DFT results

Q: What does GGA-PBEsol give for SiGe2N4 (010) (No. 11) (4.5 Å thin film)?
A: The ionization potential is 6.03 eV.

Experimentally, Ga2O3 (β) has an electron affinity of 4 eV (bulk).
Task: estimate the HSE06@PBE result for corundum-type Ga2O3 (0001) (4.5 Å thin film).
Answer: electron affinity 3.32 eV

Q: What does GGA-PBEsol give for the (010) surface of In3AsSb2 (Imm2) (6.8 Å film)?
A: The surface energy is 0.50 J/m2.

Q: What does GGA-PBE give for orthorhombic ZnGeN2 (100) (8.3 Å thin film)?
A: The surface energy is 1.50 J/m2.

Task: estimate the LDA result for MgBi (11-20) (No. 187) (9.1 Å thin film) (remark: doubtful: it includes the strain energy of another functional's geometry).
Answer: surface energy 0.39 J/m2

Experiment gives GaAl2N3 (alloy, P63mc) a band gap of 4.87 eV (film, optical transmittance and reflectance).
Q: What does SCAN give for a Pb substitutional on Al (site 4 of 4) in GaAl2N3 (No. 8) (1-in-12 replacement)?
A: The theoretical widest gap near the Fermi level is 1.795 eV and the theoretical gap between filled and empty levels is 0.136 eV.

Task: estimate the MACE-MPA-0 (machine-learned potential) result for In2Al2GaAs5 (No. 5).
Answer: shear modulus (Hill average) 26.58 GPa, Young's modulus (Hill average) 69.88 GPa, highest zone-centre vibration of the computed cell 328.5 cm⁻¹ and energy of mixing from In2Ga3As5 and In2Al3As5 in the C2 structure 0.356 meV/atom

Q: What does HSE06@PBE give for C (111) (No. 227) (H-terminated 8.2 Å slab)?
A: The electron affinity is 0.69 eV.

Q: What does PBE+D4 give for Ba4TeSe3 (No. 221)?
A: The volume is 37.6 Å³/atom.

Task: estimate the r²SCAN result for Nb2AsN (No. 7).
Answer: density of states within about 0.4 eV of the Fermi level 0.318 states/eV per atom and energy of mixing from NbN and NbAs in the I41md structure 393.5 meV/atom

Q: What does AM05 give for PtTe2 (P-3m1)?
A: The density of states within about 0.2 eV of the Fermi level is 0.435 states/eV per atom.

Task: estimate the GGA-PBEsol result for Ga4AlSb5 (100) (No. 44) (8.7 Å thin film).
Answer: ionization potential 4.60 eV

Q: What does SevenNet-0+D3(BJ) (machine-learned potential) give for neutral Si on the Ge site in GeSiO4 (No. 14) (supercell size: 36 atoms, reference: pure elements)?
A: The formation energy is -2.96 eV.

Task: estimate the GGA-PBEsol result for MgPb2Br6 (No. 162).
Answer: formation energy -1.17 eV/atom

Experiment gives HfSiO4 (I41/amd) a volume of 10.73 Å³/atom (diffraction).
Q: What does revTPSS give for HfSiO4 (No. 186)?
A: The volume is 23.2 Å³/atom.

Q: What does rSCAN give for Li4NH (001) (No. 88) (4.9 Å thin film)?
A: The theoretical smallest direct gap is 1.339 eV.